DFT results

compound; symmetry; system; functional; result; lab value
NiZnAs2Te2(100) slab; Pmn21, orthorhombic; 8.7 Å slab; DFT-PBEsol; DOS near EF (about ±0.2 eV) 0.254 states/eV per atom; -
alpha-trisilicon tetranitride; -; substitutional S impurity at the N site (site 3 of 4), substituted fraction x = 1/16; DFT-PBE; "total spin moment ms of the cell 1 Bohr magnetons; max. atomic spin moment ms 0.093 Bohr magnetons"; -
Ge4TeSe3; R3m, rhombohedral; -; DFT (LDA); volume per atom 22.7 Å^3/atom; -
B2PSb; P3m1; (11-20) surface, 6.9 Å film; DFT-PBEsol; theoretical lowest direct band-gap energy E_dir 0.832 eV; -
Hf3ZrCN3; I4mm, tetragonal; neutral N monovacancy (next to 4 Hf and 2 Zr), pure-element reservoirs, 32-atom supercell; MACE-MPA-0 (machine-learned potential); E_f 3.70 eV; -
Sn2SSe; Pmc21, orthorhombic; two-dimensional crystal, 1-layer; rev-vdW-DF2; formation energy from the elements -0.39 eV/atom; -
HfZrNbN3; Imm2, orthorhombic; -; PET-OMat-S (machine-learned potential); formation energy from the elements -1.55 eV/atom; -
ScGeBiTe4; R3m; Ti substituting for Sc, 1 in 4; rev-vdW-DF2; "total spin moment ms of the cell 0.997 Bohr magnetons; max. atomic spin moment ms 0.735 Bohr magnetons"; -
Ga2AlP3; C222; Cd substituting for Ga (site 1 of 3), 1 in 8; DFT-PBE; "cell parameter a 5.511 Å; lattice parameter b 16.75 Å; length of lattice vector c 5.516 Å; mean distance between the dopant and its 4 nearest neighbours 2.533 Å; relative change in volume per atom 1.750 %"; -
CaGa2(10-10) slab; P63/mmc, hexagonal; 7.8 Å slab; DFT-PBE; surface formation energy 1.20 J/m²; -
ScAlN2(110) slab; P4/mmm, tetragonal; 8.7 Å slab; DFT-PBE; "avg. NN distance rNN 2.081 Å; slab thickness between the outermost nuclei 6.593 Å; minimum atomic pair distance r_min 1.985 Å"; -
Cs2PtCl6; Fm-3m; -; DFT (r2SCAN); theoretical bandgap energy 2.33 eV; optical gap 2.16 eV (powder)
GaAl4N5; R3m, rhombohedral; substitutional O impurity at the N site (site 1 of 5), O doping level: 5%; DFT-PBEsol; "cell parameter a 3.114 Å; length of lattice vector c 38.22 Å; mean distance between the dopant and its 4 nearest neighbours 1.987 Å; relative change in volume per atom 0.336 %"; -
double perovskite barium yttrium tantalate; Fm-3m, cubic; -; DFT (r2SCAN); theoretical lowest direct band-gap energy E_dir 3.976 eV; band gap 4.6 eV (powder, diffuse reflectance)
SnSi4C3Ge2; Cm, monoclinic; substitutional B impurity at the C site (site 1 of 3), B doping level: 16.7%; DFT (r2SCAN); DOS near EF (about ±0.4 eV) 0.176 states/eV per atom; -
tungsten diphosphide(100) slab; C2/m, monoclinic; 11.2 Å slab; rev-vdW-DF2; electron work function 4.90 eV; -